## tetragonal Mg2CdN2 (I4/mmm)
HSE06 results
enthalpy of formation: -0.3 eV per atom

## tetragonal Sr4SnTe5 (I4/mmm), under uniaxial strain of +1.5% in the [001] direction, other dimensions fixed
evGW0@PBEsol results
calculated band-gap energy: 1.3 eV

## tetragonal ZnCuTeF (P4/nmm)
HSE06 results
remark: without LO-TO splitting
highest-frequency Γ mode without LO–TO splitting: 283 1/cm

## trigonal LaPtSb (P3m1)
PBEsol results
DOS within ~0.2 eV of E_F: 0.422 states/eV per atom
mean Fermi velocity ⟨v_F⟩: 3.855 10⁵ m/s
G_VRH: 33.44 GPa
Hill-averaged Young's modulus: 89.88 GPa
C11: 178.0 GPa
C12: 127.6 GPa

## trigonal KCdBiCl6 (P312)
PBEsol results
electron effective mass: 1.04 mₑ

## LiTaRuPb (F-43m)
PBEsol results
lowest optical-branch frequency at the BZ center (negative for an imaginary mode): 133.6 1/cm
one-third of the trace of the high-frequency dielectric tensor: 23.94
average κ_L at 300 K: 8.222 W m-1 K-1
average κ_L at 300 K (isotopically pure): 8.264 W m-1 K-1
isotropically averaged refractive index n(λ → ∞): 4.893
birefringence n_∥ − n_⊥ relative to the optic axis: 0.000

## TaW2Mo (Immm)
r2SCAN+D3(BJ)-ATM+SOC results
enthalpy of formation: -0.1 eV per atom

## tetragonal Cs2KRbTe2 (P-4m2)
HSE06 results
calculated band-gap energy: 2.6 eV

## L11-ordered AuCu
EAM (force field) results
mean atomic volume: 15 Å³/atom
experimental value: AuCu (P4/mmm): volume = 14.39 Å³/atom (diffraction)

## cubic silver thiophosphate (Ag3PS4) (P-43m)
CAM-B3LYP results
mean atomic volume: 23 Å³/atom
experimental value: Ag3PS4 (Pmn21): volume = 21.32 Å³/atom (diffraction)

## monoclinic BaSr3CaO5 (Cm)
r2SCAN+D3(BJ) results
one-third of the trace of the high-frequency dielectric tensor: 3.626
isotropically averaged refractive index n(λ → ∞): 1.904

## wakefieldite (yttrium orthovanadate)
MS2 results
remark: doubtful: it includes the strain energy of another functional's geometry
enthalpy of formation: -3.2 eV per atom